Calculated properties

N12 gives C₁₆H₂₄Br₄CuN₂ in C2, no. 5 (using the C₁₆H₂₄Cl₄CuN₂ cell parameters) (remark: doubtful) a hole mass (harmonic mean over directions) of 5.091 m_e. DFT (PBEsol) gives YPdAu4 in F-43m a density of states within about 0.2 eV of the Fermi level of 0.529 states/eV per atom. HSE06+D3 gives IrSi₄O₁₀ in P4/ncc, no. 130 a magnetic moment of 0.2 μB/atom. DFT (PBEsol) predicts that Mn₂CoIn intermetallic in F4̄3m, no. 216 (remark: doubtful) has a magnetic moment of 0.5 μB/atom. In the lab, it shows a saturation moment per atom of 0.475 μB (polycrystal, 5 K, SQUID).